Formation energy: calculated and measured

TlI (Cmcm). Calculations give -0.755 eV/atom with r²SCAN, -0.752 eV/atom with GGA-PBE and -0.829 eV/atom with LDA. In the lab it is -124.2 kJ/mol, or -0.6436 eV/atom (formation enthalpy, 298 K), -123.8 kJ/mol, or -0.6416 eV/atom (formation enthalpy, 298 K) and -124 kJ/mol, or -0.643 eV/atom (formation enthalpy).

MnP-type PtGe (Pnma). Calculations give -0.598 eV/atom with HSE06, -0.471 eV/atom with r²SCAN and -0.507 eV/atom with GGA-PBEsol. Experiment gives -90.79 kJ/mol, or -0.4705 eV/atom (formation enthalpy, direct synthesis calorimetry) and -91 kJ/mol, or -0.47 eV per atom (formation enthalpy, by direct synthesis calorimetry).

GaSe (P-6m2). Calculations give -0.556 eV/atom with vdW-DF3-opt2, -0.697 eV/atom with HSE06 and -0.567 eV/atom with LDA. Measurements give -159 kJ/mol, or -0.824 eV/atom (formation enthalpy, 298 K).

hexagonal Mn5Si3 (P63/mcm). Calculations give -0.126 eV/atom with PBE0, -0.331 eV/atom with GGA-PBE and -0.119 eV/atom with HSE06. Measurements give -48 kcal/mol, or -0.26 eV/atom (formation enthalpy, D88, 298 K), -242 kJ/mol, or -0.313 eV/atom (formation enthalpy, 298 K) and -200.83 kJ/mol, or -0.26019 eV/atom (formation enthalpy, 298 K).

KNO2 (Cm). Calculations give -1.292 eV/atom with LDA, -0.978 eV/atom with r²SCAN and -0.934 eV/atom with HSE06. In the lab it is -370.2 kJ/mol, or -0.9592 eV/atom (formation enthalpy, monoclinic, 298 K).

FeB (Pnma). Calculations give -0.452 eV/atom with GGA-PBEsol and -0.369 eV/atom with PET-OMat-S (machine-learned potential). Measurements give -71.13 kJ/mol, or -0.3686 eV/atom (formation enthalpy, 298 K).

Nd2Sn2O7 (Fd-3m). Calculations give -2.822 eV/atom with r2SCAN0, -2.8 eV/atom with r2SCANh and -2.786 eV/atom with r²SCAN. Experiment gives -3061 kJ/mol, or -2.884 eV/atom (formation enthalpy, drop solution calorimetry with the oxides' enthalpies).

NpCl4 (I41/amd). Calculations give -1.591 eV/atom with GGA-PBEsol, -2.14 eV/atom with r²SCAN and -2.182 eV/atom with r2SCAN+rVV10. Measurements give -984 kJ/mol, or -2.04 eV/atom (formation enthalpy, 298.15 K, value selected in the NEA critical review), -992 kJ/mol, or -2.06 eV/atom (formation enthalpy, tetragonal, 298 K), -235.7 kcal/mol, or -2.044 eV/atom (formation enthalpy, 298 K, solution calorimetry) and -238 kcal/mol, or -2.064 eV/atom (formation enthalpy, ThCl4 type, 298 K).

KF (Fm-3m). Calculations give -2.929 eV/atom with r²SCAN, -2.916 eV/atom with LDA and -2.712 eV/atom with GGA-PBE. Experiment gives -134.46 kcal/mol, or -2.9154 eV/atom (formation enthalpy, rock-salt), -134.5 kcal/mol, or -2.916 eV/atom (formation enthalpy, 298 K) and -567 kJ/mol, or -2.94 eV/atom (formation enthalpy, 298.15 K, National Bureau of Standards evaluated thermochemical data).

In2S3 (I41/amd). Calculations give -0.599 eV/atom with GGA-PBEsol, -0.767 eV/atom with r²SCAN and -0.668 eV/atom with LDA. Measurements give -355.6 kJ/mol, or -0.7371 eV/atom (formation enthalpy, 298 K), -355.8 kJ/mol, or -0.7375 eV/atom (formation enthalpy, 298 K) and -360 kJ/mol, or -0.74 eV/atom (formation enthalpy, 298 K, thermochemical tables).

rock-salt CsF (Fm-3m). Calculations give -2.633 eV/atom with GGA-PBE, -2.657 eV/atom with GGA-PBEsol and -2.856 eV/atom with r²SCAN. In the lab it is -554.7 kJ/mol, or -2.875 eV/atom (formation enthalpy, 298 K) and -531 kJ/mol, or -2.75 eV/atom (formation enthalpy, 298 K).

rock-salt NbC (Fm-3m). Calculations give -0.615 eV/atom with GGA-PBE, -0.637 eV/atom with GGA-PBEsol and -0.636 eV/atom with LDA. Measurements give -140.6 kJ/mol, or -0.7286 eV/atom (formation enthalpy, face-centred cubic), -33.6 kcal/mol, or -0.729 eV/atom (formation enthalpy, NaCl type, 298 K) and -33.7 kcal/mol, or -0.731 eV/atom (formation enthalpy, cubic face-centered).

Re2O7 (P212121). Calculations give -1.556 eV/atom with GGA-PBEsol, -1.763 eV/atom with LDA and -1.64 eV/atom with r²SCAN. Measurements give -1240.1 kJ/mol, or -1.4281 eV/atom (formation enthalpy, 298 K).

XeF4 (P21/c). Calculations give -0.727 eV/atom with r2SCAN+D4 and -0.769 eV/atom with r2SCAN+rVV10. Measurements give -261.5 kJ/mol, or -0.5421 eV/atom (formation enthalpy, solid, 298 K) and -60 kcal/mol, or -0.52 eV/atom (formation enthalpy, solid, 298 K, solution-reaction calorimetry).

Fe4N (Pm-3m). Calculations give -0.211 eV/atom with LDA, -0.1 eV/atom with GGA-PBEsol and -0.063 eV/atom with MACE-MPA-0 (machine-learned potential). Experiment gives -10.67 kJ/mol, or -0.02212 eV/atom (formation enthalpy, 298 K), -10.89 kJ/mol, or -0.02257 eV/atom (formation enthalpy, powder, 298 K, literature value from thermochemical tables), -2.6 kcal/mol, or -0.0225 eV/atom (formation enthalpy, γ' face-centred cubic) and -11.1 kJ/mol, or -0.023 eV/atom (formation enthalpy, γ', 298 K).

ThAl3 (P63/mmc). Calculations give -0.419 eV/atom with r2SCAN+rVV10, -0.387 eV/atom with GGA-PBEsol and -0.429 eV/atom with r²SCAN. Experiment gives -26.7 kcal/mol, or -0.289 eV/atom (formation enthalpy, 298 K).